Computed values

At the r²SCAN+U level, CaCoZr(PO4)3 [R3c] shows an atomic volume of 13.4 Å3/atom.

According to DFT-HSE06, Mg3Ga2S6 [R3] has a calculated electronic band gap of 3.25 eV.

According to DFT-r2SCAN, Sr2ZnN2 [I4/mmm] has a shear modulus of elasticity of 38 GPa and a Young's modulus E of 97 GPa.

According to PBEsol, for the best-conducting or the mean polarisation, Ru3Si7 [Im-3m] (wavelength: 555, thickness: 200) (remark: above a zero of ε1 at 0.86 eV that is too damped to count) has a lowest plasmon energy for the most conductive or the average polarisation of 20.38 eV.

According to r²SCAN+rVV10, the (121) surface of CdZnGe2P4 [I-4] has a surface energy γ of 0.97 J/m^2.

At the vdW-DF-cx level, PtTe2 [P-3m1] shows an E_form of -0.38 eV atom⁻¹. As measured, it has a formation enthalpy of -0.202 eV/atom (298 K).

According to DFT-HSE06, Ca2Zr7O16 [R-3] has a lattice thermal conductivity along the most conductive direction at 300 K from the Boltzmann transport equation with HSE06 of 4.68 W/m-K.

According to r²SCAN with the gap of HSE06, with independent particles, wolframite-type InTaO4 has a largest principal refractive index in the long-wavelength limit of 2.09 and an effective single-oscillator energy of 9.3 eV.

According to r²SCAN+rVV10, MgV8O20 [P-1] has an E_form of -2.58 eV atom⁻¹.

At the DFT-r2SCAN level, cubic perovskite SrTiO3 (110) shows an ionization potential (IP) of 6.31 eV. In the lab, SrTiO3 (cubic perovskite, Pm-3m) shows an ionisation energy of 7.5 eV ((001) face, photoelectron spectroscopy).

According to HSEsol, MgZn4Te5 [P3m1] has a low-frequency dielectric constant of 9.2.

According to Boltzmann equation in r²SCAN, with Te's mass set to 32.1, Ga2TeS2 [I41md] (temperature: 300, mass of: Te, mass: 32.1) has a directionally averaged κ_L at 300 K from the r2SCAN phonon BTE with one element's mass altered of 6.19 W/m-K, a r2SCAN Boltzmann-transport lattice thermal conductivity κ_l along the best-conducting direction at 300 K after mass substitution on one element of 6.36 W/m-K, a lowest directional κ_L at 300 K (r2SCAN, phonon BTE, mass of one element altered) of 5.86 W/m-K, a κ_L,max/κ_L,min at 300 K (r²SCAN, BTE, mass of one element modified) of 1.08, a r2SCAN BTE isotope-pure κ_ph at T = 300 K, averaged over directions, with one element assigned a different mass of 6.30 W/m-K and an average frequency-normalised phonon broadening at 300 K from Boltzmann transport in r2SCAN with a modified mass for one element of 0.90 %.